Calculated properties

Q: What does HSE06 hybrid DFT give for orthorhombic silicon diphosphide in Pnma, No. 62?
A: The theoretical E_g^dir is 2.09 eV.
Experiment gives SiP2 (Pnma) a smallest direct gap of 2.26 eV (orthorhombic layered, polarisation-resolved reflectance contrast).